| compound | space group | system | theory | remark | result | experimental value |
|---|---|---|---|---|---|---|
| Mn2OsSn | F-43m | - | PBEsol+DMFT | - | largest long-lived d-shell local moment in the paramagnetic state 3.567 Bohr magnetons; maximum equal-time d-shell moment 3.730 Bohr magnetons | - |
| WTiN | C2/m | - | LDA | - | calculated band gap 0.00 eV | - |
| GaAl3BAs5 | R3m | +1.5% biaxial strain in the (0001) plane, other dimensions held | r2SCAN | - | E_strain 5.517 meV/atom; avg. in-plane stress (+ = tension) 2.701 GPa | - |
| Pt3Au2Cu | P-3m1 | - | HSEsol | - | cell volume per atom 15.0 Å³/atom | - |
| Na4CdN2 | R-3m | - | PET-OMAD-S (machine-learned potential) | - | shear modulus (VRH average) 21.14 GPa; Hill-averaged Young's modulus 53.42 GPa; elastic stiffness constant C11 62.22 GPa; elastic stiffness constant C12 19.84 GPa; elastic stiffness constant C13 19.62 GPa; elastic stiffness constant C33 105.2 GPa | - |
| TiTaMoIr | F-43m | - | TPSS | - | near-Fermi-level density of states (DOS, window half-width ≈ 0.2 eV) 0.297 states/eV per atom; average Fermi velocity 4.786 10⁵ m/s | - |
| VMo3 | Fm-3m | - | PET-OMAD-S (machine-learned potential) | - | ΔH_f -0.10 eV atom⁻¹ | - |
| rock-salt LaSb | Fm-3m | - | PBEsol | - | near-Fermi-level density of states (DOS, window half-width ≈ 0.4 eV) 0.200 states/eV per atom; shear modulus (VRH average) 31.50 GPa; Hill-averaged Young's modulus 79.93 GPa; elastic stiffness constant C11 145.2 GPa; elastic stiffness constant C12 13.86 GPa; elastic stiffness constant C44 18.31 GPa | - |
| W2Ru3Pt3 | P-6m2 | - | r2SCAN | - | crystal density 17.91 g/cm3; mean NN distance 2.713 Å; lattice constant a 5.536 Å; cell parameter along the c axis 4.388 Å; average of the 12 shortest interatomic distances from the Pt site 2.742 Å | - |
| ordered Hg0.5Zn0.5Te | Cm | - | LDA | - | ΔH_f -0.26 eV atom⁻¹ | - |
| ordered Cd0.25Hg0.75S0.25Te0.75 | Amm2 | (001) in-plane biaxial strain of +1.6% | r2SCAN+D4 | - | E_strain 1.756 meV/atom; avg. in-plane stress (+ = tension) 0.531 GPa | - |
| SrAg2GeSi | I4mm | - | r2SCAN | - | product of resistivity and electron mean free path along the c direction 12.67 10⁻¹⁶ Ω m² | - |
| NbAl2Mn3 | P4/mmm | keeping the HfAl2Mn3 lattice | r2SCAN | - | calculated band gap 0.00 eV | - |
| CaWO4 | P2/c | - | DSH | - | calculated band gap 6.38 eV | - |
| TiSiO4 | F-43m | - | PBEsol | - | cell volume per atom 20.6 Å³/atom | - |
| ordered W0.75Mo0.25S1.25Se0.75 | P3m1 | -0.8% [11-20] uniaxial strain | r2SCAN+D3(BJ) | - | lattice constant a 3.213 Å; cell parameter along the c axis 25.32 Å; crystal density 7.697 g/cm3; mean NN distance 2.432 Å; smallest first-neighbour distance of molybdenum 2.406 Å; largest Mo–ligand distance in the first coordination shell 2.414 Å | - |
| SrGa3Al4 | P4/mmm | - | PET-OMat-S (machine-learned potential) | - | cell volume per atom 20.8 Å³/atom | - |
| LiICl2 | P63/mmc | - | PBEsol+D3(BJ) | - | ΔH_f -1.21 eV atom⁻¹ | - |
| SrInF6 | Fm-3m | - | LDA | - | ΔH_f -2.76 eV atom⁻¹ | - |
| Hg4Cd3Se2Te5 | R3m | - | PET-OMat-S (machine-learned potential) | - | frequency of the lowest Γ-point optical mode (negative values denote imaginary frequencies) 14.01 cm-1 | - |
| rutile SnO2 | P42/mnm | -3% uniaxial strain along [110] | PBEsol | - | cell volume per atom 12.0 Å³/atom | unstrained SnO2 (P42/mnm): volume 11.97 Å³/atom (diffraction) |
| Cs2RbScF6 | Fm-3m | keeping the Cs2RbAlF6 lattice | PBEsol | - | frequency of the lowest Γ-point optical mode (negative values denote imaginary frequencies) -67.76 cm-1; direction-averaged optical dielectric constant 2.460; long-wavelength refractive index n_∞ averaged over polarisation directions 1.568; refractive index difference n_e − n_o 0.000 | - |
| spinel CdAl2O4 | - | - | r2SCAN+D3(BJ) | - | ΔH_f -2.73 eV atom⁻¹ | formation enthalpy -1917 kJ/mol (298 K, Kubaschewski's thermochemical tables) |
| ZrNi4Au | F-43m | - | HSE06 | - | calculated band gap 0.00 eV | - |
| Cu2GaAl2 | P-3m1 | - | r2SCAN | - | cell volume per atom 14.6 Å³/atom | - |
| BaAuIn | P-6m2 | - | PBEsol | - | ΔH_f -0.59 eV atom⁻¹ | - |
| Ca2Ir | Fm-3m | - | PBEsol | - | K_0 52 GPa | - |
| HgB2C8N8 | P-3m1 | (0001) in-plane biaxial strain of +1.5% | MVS | - | calculated band gap 5.78 eV | - |
| BaLaNO | R3m | - | r2SCAN | - | crystal density 6.372 g/cm3; mean NN distance 2.609 Å; lattice constant a 3.808 Å; cell parameter along the c axis 19.06 Å; average of the 6 shortest interatomic distances from the Ba site 2.839 Å | - |
| LaAuGa6 | P4/mmm | 20 GPa | r2SCAN | - | frequency of the lowest Γ-point optical mode (negative values denote imaginary frequencies) 49.97 cm-1 | - |
| YHfAl | P4/nmm | - | MACE-MPA-0 (machine-learned potential) | without LO-TO splitting | highest optical phonon frequency at Γ 247 cm-1 | - |
| scheelite-type HfSiO4 | - | (110) in-plane biaxial strain of -1.2% | PBEsol | - | frequency of the lowest Γ-point optical mode (negative values denote imaginary frequencies) 149.6 cm-1; direction-averaged optical dielectric constant 4.366; long-wavelength refractive index n_∞ averaged over polarisation directions 2.090 | unstrained HfSiO4 (phase not stated): electronic permittivity 3.8 |